compound & symmetry & system & theory & remark & result & experimental value \\
\hline
CsCl-type RuSi & Pm-3m & - & DFT (PBE) & - & shear modulus 104.9 GPa; Young's modulus 277 GPa & - \\
orthorhombic SrEuSiO4 & Cmcm & - & DFT (r2SCAN) & - & density 5.28 g/cm³; energy above competing phases 61 meV/atom; cohesive energy 6.06 eV/atom & - \\
V2GaSn2 & Cmce & - & DFT (PBE) & - & magnetic moment 0.00 μB/atom & - \\
tetragonal CsAuI2Cl & I4/mmm & - & hybrid DFT (HSE06) & - & computed least direct gap 1.01 eV & - \\
tetragonal ThSiO4 & I41/amd & - & DFT (r2SCAN) & - & density 6.65 g/cm³; energy above competing phases -20 meV/atom; cohesive energy 7.26 eV/atom & density = 6.7 g/cm³ (thorite) \\
vacancy-ordered double perovskite Rb2SnCl6 & - & gap: HSE06, wavelength: 589, thickness: 500 & DFT (r2SCAN) & - & computed Kane energy of the transition across the least direct gap 0.00 eV & - \\
La6Ga2As7 & R-3 & no spin & DFT (r2SCAN) & - & density 5.99 g/cm³; cohesive energy 4.79 eV/atom; states at Fermi level 0.18 per eV per atom & - \\
KAg3F3 & C2/m & - & hybrid DFT (HSE06) & - & computed band gap 0.00 eV & - \\
CrSbS3 & Pnma & - & r2SCAN+rVV10 & - & computed band gap 1.07 eV & band gap = 0.9 eV (resistivity against temperature) \\
Gd3GaS6 & Pnnm & - & DFT (PBE) & - & magnetic moment 0.70 μB/atom & - \\
Ba2MnFeO6 & P4/mmm & - & DFT (r2SCAN) & - & computed band gap 0.00 eV & - \\
tetragonal CsHF2 & - & - & DFT (PBE) & - & volume 19.5 Å³/atom & - \\
tetragonal Hg4MnTe5 & I-4 & - & r2SCAN+rVV10 & - & magnetic moment 0.00 μB/atom & - \\
monoclinic Sr3Al2P4 & C2/c & - & DFT (r2SCAN) & - & formation energy -1.19 eV/atom & - \\
CuMn5Ge2O12 & P1 & - & DFT (r2SCAN) & the magnetic order is undecided & largest atomic moment 4.03 μB; magnetisation 0.00 T; lead of parallel spins over the best other order -45 meV per magnetic atom & - \\
orthorhombic LiGaSe2 & Pmc21 & - & rev-vdW-DF2 & - & density 4.15 g/cm³; energy above competing phases 13 meV/atom & LiGaSe2 (Pna21): density = 4.24 g/cm³ (single crystal, calculated from X-ray cell) \\